Computed values

crystal & space group & experimental value & method & V/N [A^3/atom] \\
\hline
orthorhombic In2WN4 & Pnma & - & r²SCAN & 13.8 \\
monoclinic InRuO3 & C2/c & - & r²SCAN & 12.0 \\
trigonal ScMo2Re2C4 & P-3m1 & - & r²SCAN & 11.0 \\
wurtzite CdO & P63mc & CdO (Fm-3m): volume 12.95 Å³/atom (diffraction) & r²SCAN & 16.2 \\